Simulation summary

Measurements on MoTe2 (2H, P63/mmc) find a band gap of 0.88 eV (300 K, infrared measurement at ambient conditions). RS-DDH gives MoTe2 [P-6m2] a calculated band gap of 1.4 eV. DFT (PBEsol) gives Sc3Y2N5 [Immm] (remark: without LO-TO splitting) a highest zone-center phonon of 611 cm⁻¹. HSE06 hybrid DFT predicts that ordered Mg0.5Cd0.5PtIn [P-4m2, #115] (+2% biaxial strain parallel to (001)) has a volume of 22 Å³ per atom. MACE-MPA-0 (machine-learned potential) predicts that SrCaAuSb [F-43m, #216] has a formation energy of -0.9 eV per atom. DFT-LDA predicts that ordered SiSe0.5S1.5 [P21, #4] has a formation energy of -0.7 eV per atom. PET-OMat-S (machine-learned potential) gives LuRh2PtB [P4/mmm] a shear modulus (Hill average) of 74.79 GPa, a Young's modulus (Hill average) of 198.5 GPa, an elastic constant C11 of 314.3 GPa, an elastic constant C12 of 133.3 GPa, an elastic constant C13 of 118.9 GPa and an elastic constant C33 of 350.6 GPa. SevenNet-l3i5 (machine-learned potential) gives GaAlNP [P3m1, #156] (uniaxial strain ε = -1.5% along [11-20]) a lowest optical phonon at the zone centre (negative if imaginary) of 61.74 cm⁻¹. Experiment gives unstrained SnBr2 (Pnma) a band gap of 3.4 eV (powder, 300 K, diffuse reflectance). HSE06 hybrid DFT gives SnBr2 (tin(II) bromide) [C2/m, #12] (with the lattice vectors of SnCl2) a calculated smallest direct gap of 2.260 eV.